Calculated properties

When NiSiO3 [R-3] (uniaxially strained by -1.5% along [0001]) is calculated with r²SCAN, the maximum local spin moment is 1.678 Bohr magnetons, the ΔE vs. the undeformed cell is 2.104 meV per atom and the tension-positive uniaxial stress is -5.160 GPa.
We ran PBEsol+DMFT on Ni7Ge [Fm-3m] ((001) biaxial strain, ε = +2.4%) and found that its largest persistent d-electron local moment in the paramagnet is 0.301 Bohr magnetons, its maximum equal-time d-shell moment is 1.046 Bohr magnetons and its quasiparticle mass enhancement 1/Z is 2.016.
When Au5Pt [Cmmm] is calculated with SevenNet-l3i5 (machine-learned potential), the volume per atom is 18 Å^3/atom.
We ran revTPSS on LaRhSn3 [I4mm] and found that its volume per atom is 25 Å^3/atom.
When NiAs2 [Pnnm] (on the lattice of NiP2) is calculated with r²SCAN, the avg. NN distance rNN is 2.206 Å and the ⟨d⟩ from the As site to its 4 NNs is 2.266 Å.
When Pt5V [Cmmm] is calculated with PET-OMat-S (machine-learned potential) (remark: without LO-TO splitting), the highest-frequency Γ mode without LO–TO splitting is 202 1/cm.
When Lu2GeMoO8 [I-4] is calculated with r²SCAN, the volume per atom is 11 Å^3/atom.
When rhombohedral double perovskite NiMnLa2O6 is calculated with rVV10, the magnetic moment is 0.5 μ_B/atom. When NiMnLa2O6 (double perovskite, P21/c) is measured, the saturation moment per atom is 0.496 μB (ceramic, low temperature).
We ran HSE06+D3 on 1T-SnSe2 [P-3m1] and found that its wavenumber of the lowest-lying optical phonon at the Brillouin zone centre (negative if imaginary) is 118.2 1/cm.
We ran PET-OMAD-S (machine-learned potential) on V2Ta [Cmcm] (remark: without LO-TO splitting) and found that its highest-frequency Γ mode without LO–TO splitting is 245 1/cm.
We ran optB88-vdW on BiInSe3 [R3m] (at 3 GPa) and found that its computed E_gap is 0.5 eV. Experimentally, BiInSe3 (alloy, R-3m) has a band gap of 0.85 eV (film, optical).
We ran r²SCAN on hexagonal La2O3 [P-3m1] and found that its lattice parameter a is 3.935 Å, its cell length c is 6.126 Å, its D_calc is 6.585 g cm⁻³ and its avg. NN distance rNN is 2.438 Å. Measurements on La2O3 (P-3m1) find a = 3.93, c = 6.12 Å (powder X-ray diffraction) and a density of 6.51 g/cm³ (approximate).